First-principles data

When cubic lead (No. 225) is calculated with DFT-r2SCAN, the volume is 31 Å³ per atom. In the lab, it shows a volume of 30.32 Å³/atom (diffraction).
When perovskite potassium magnesium fluoride (pressurized to 3 GPa) is calculated with DFT-PBEsol, the volume is 12 Å³ per atom. Experiment gives KMgF3 (Pm-3m) at ambient pressure a volume of 12.70 Å³/atom (diffraction).
We ran PET-OMAD-S+D3(BJ) (machine-learned potential) on rock-salt NaF (Fm-3m) (+1% uniaxial strain along [111]) and found that its volume is 12 Å³ per atom. In the lab, unstrained NaF (Fm-3m) shows a volume of 12.44 Å³/atom (303 K, diffraction).
When InBN2 (P-4m2) (-1% biaxial strain in the (001) plane) is calculated with PBE+D3, the volume is 10 Å³ per atom.
When trigonal magnesium germanium nitride (No. 156) is calculated with PET-MAD-S 1.6 (machine-learned potential), the volume is 12 Å³ per atom.
When half-Heusler NbCoSb (No. 216) is calculated with PET-OMAD-S (machine-learned potential), the volume is 17 Å³ per atom.
When cubic Cs4H3F (No. 221) is calculated with DFT-PBEsol, the volume is 29 Å³ per atom.
When cubic sodium hydride (No. 225) is calculated with DFT-PBEsol, the volume is 14 Å³ per atom. In experiments on it, the volume is 14.53 Å³/atom (diffraction).
We ran DFT-PBEsol on Sc2GaN3 (P-3m1) and found that its volume is 11 Å³ per atom.
We ran DFT-r2SCAN on Ru2Rh (P-3m1) and found that its volume is 14 Å³ per atom.
We ran PET-MAD-S 1.6 (machine-learned potential) on L1₁-ordered PtCu ((0001) in-plane biaxial strain of +1%) and found that its volume is 14 Å³ per atom.
We ran PBEsol+SOC on B1 lanthanum monotelluride and found that its volume is 33 Å³ per atom. Measurements on LaTe (Fm-3m) find a volume of 33.32 Å³/atom (diffraction).
When tetragonal TiTaC2 (No. 123) is calculated with DFT-PBE, the volume is 11 Å³ per atom.
We ran MACE-MPA-0 (machine-learned potential) on rock-salt LaP (Fm-3m) and found that its volume is 28 Å³ per atom. When LaP (Fm-3m) is measured, the volume is 27.34 Å³/atom (diffraction).
When rhombohedral CaTl (No. 166) is calculated with optB88-vdW, the volume is 29 Å³ per atom. In the lab, CaTl (Pm-3m) shows a volume of 28.47 Å³/atom (diffraction).
We ran DFT-PBE on B2 TiRu and found that its volume is 15 Å³ per atom. Experiment gives it a volume of 14.42 Å³/atom (diffraction).
We ran TPSS on rock-salt sodium bromide (No. 225) and found that its volume is 27 Å³ per atom. Experiment gives it a volume of 26.64 Å³/atom (diffraction).
When trigonal TaAl (No. 164) is calculated with PET-OMAD-S (machine-learned potential), the volume is 17 Å³ per atom.
When rhombohedral CaCd (No. 166) is calculated with DFT (LDA), the volume is 25 Å³ per atom.
When cubic Ni2AgIn (No. 225) is calculated with DFT (LDA), the volume is 14 Å³ per atom.
We ran DFT-r2SCAN on hexagonal LaAuSn (No. 186) and found that its volume is 26 Å³ per atom.
When tetragonal Ge5Sn (No. 119) is calculated with GFN1-xTB (tight binding), the volume is 26 Å³ per atom.
We ran DFT (LDA) on zinc-blende ZnS (F-43m) and found that its volume is 19 Å³ per atom. As measured, it has a volume of 19.09 Å³/atom (diffraction).
When antifluorite lithium telluride (No. 225) (pressurized to 1.5 GPa) is calculated with DFT-PBEsol, the volume is 21 Å³ per atom. Experimentally, Li2Te (Fm-3m) at ambient pressure has a volume of 22.93 Å³/atom (diffraction).
When antifluorite potassium selenide (pressurized to 1 GPa) is calculated with PET-OMat-S (machine-learned potential), the volume is 37 Å³ per atom. Measurements on K2Se (Fm-3m) at ambient pressure find a volume of 37.69 Å³/atom (diffraction).
We ran DFT (LDA) on Heusler TiCu2Al (pressurized to 16 GPa) and found that its volume is 12 Å³ per atom. In the lab, TiCu2Al (Fm-3m) at ambient pressure shows a volume of 13.66 Å³/atom (diffraction).
When cubic zinc oxide (No. 216) is calculated with PET-MAD-S 1.6+D3(BJ) (machine-learned potential), the volume is 12 Å³ per atom. Experimentally, ZnO (P63mc) has a volume of 11.80 Å³/atom (diffraction).
We ran PET-OMAD-S (machine-learned potential) on cubic BaZn (No. 221) and found that its volume is 32 Å³ per atom.
When B1 tantalum carbide is calculated with DFT-r2SCAN, the volume is 11 Å³ per atom. Measurements on it find a volume of 11.04 Å³/atom (diffraction).
When B4 magnesium sulfide is calculated with PET-OMAD-S (machine-learned potential), the volume is 23 Å³ per atom. As measured, MgS (Fm-3m) has a volume of 17.61 Å³/atom (diffraction).
We ran DFT-PBEsol on zinc-blende ZnSe ((001) in-plane biaxial strain of -1%) and found that its volume is 22 Å³ per atom. In experiments on unstrained ZnSe (F-43m), the volume is 22.76 Å³/atom (diffraction).
We ran PET-MAD-S 1.6 (machine-learned potential) on fluorite-type cobalt disilicide (No. 225) (uniaxial strain ∥ [001]: -0.75%) and found that its volume is 12 Å³ per atom. In experiments on unstrained CoSi2 (Fm-3m), the volume is 12.87 Å³/atom (diffraction).